DFT results

zirconium oxide phosphate (space group I4/m, #87) / DFT-r2SCAN / volume 20.8 Å³ per atom [experimental value: Zr2O(PO4)2 (Cmce): volume 13.06 Å³/atom (diffraction)]
CrP2O7 (space group P2_1, #4) / DFT-r2SCAN / volume 12.3 Å³ per atom
TaVCr (space group Imma, #74) / DFT-r2SCAN / calculated band gap 0.00 eV
copper aluminum disulfide (space group Pmc2_1, #26) / DFT-r2SCAN / density 3.50 g/cm³ / energy above competing phases 13 meV/atom / cohesive energy 4.31 eV/atom [experimental value: CuAlS2 (chalcopyrite, I-42d): density 3.47 g/cm³]
NaBi(BO3)2 (space group R-3, #148) / DFT-r2SCAN / shear modulus 41.8 GPa / Young's modulus 104 GPa
cupric oxide (space group P4_2/mmc, #131) / DFT-PBEsol / density 6.19 g/cm³ / states at Fermi level 0.55 per eV per atom [experimental value: CuO (tenorite, C2/c): density 6.508 g/cm³ (299 K)]
RbAcS2 (space group R-3m, #166) / r²SCAN+rVV10 / calculated band gap 3.15 eV
CuNiO(PO4) (space group C2/m, #12), compare: mixture / DFT (LDA) / volume in LDA 10.51 Å³ per atom / formation energy in LDA -1.571 eV per atom / largest moment on an atom in LDA 0.75 μB
chromium dioxide (space group I4/m, #87) / DFT-PBE / density 3.94 g/cm³ / energy above competing phases 51 meV/atom / cohesive energy 5.31 eV/atom / states at Fermi level 0.33 per eV per atom [experimental value: CrO2 (P42/mnm): cohesive energy 5.16 eV per atom; CrO2 (rutile, P42/mnm): density 4.89 g/cm³ (X-ray density)]
TlLu(PO4)2 (space group C2/m, #12) / DFT-HSE06 / volume 13.3 Å³ per atom
Sr2AgIn (space group Fm-3m, #225) / DFT-r2SCAN / density 5.20 g/cm³ / energy above competing phases 70 meV/atom / cohesive energy 2.57 eV/atom / states at Fermi level 0.75 per eV per atom
CeFeSi (space group P4/nmm, #129) / DFT-r2SCAN / energy of formation -0.47 eV per atom
K3Co2F7 (space group I4/mmm, #139) / r²SCAN+U / calculated band gap 3.91 eV
Rb2La(N3)Te2 (space group P-3m1, #164) / r²SCAN+rVV10 / density 3.91 g/cm³ / cohesive energy 4.12 eV/atom
TaVB4 (space group P6/mmm, #191) / DFT-r2SCAN / bulk modulus 304 GPa
KIrO3 (space group Cmcm, #63) / DFT-HSE06 / calculated band gap 0.60 eV
CsBH4S4 (space group P4/n, #85) / DFT-r2SCAN / energy of formation -0.54 eV per atom
Tl2MgHgF6 (space group Fm-3m, #225) / DFT-HSE06 / calculated least direct gap 4.62 eV
Ba2MnOF5 (space group Cmmm, #65) / r²SCAN+U / volume 14.7 Å³ per atom
Ba2SrWO6 (space group R-3, #148) / DFT-HSE06 / calculated band gap 4.46 eV
Sc6AlSn (space group P-6m2, #187) / DFT-PBE / density 3.85 g/cm³ / energy above competing phases 5 meV/atom / cohesive energy 4.27 eV/atom / states at Fermi level 1.30 per eV per atom
K4Mn3Br12 (space group I4/m, #87) / DFT-r2SCAN / net moment 0.00 μB per atom
Rh3H8 (space group Cmmm, #65) / DFT-r2SCAN / volume 8.5 Å³ per atom
Ta3Co3C (space group Fd-3m, #227) / DFT-r2SCAN / volume 12.9 Å³ per atom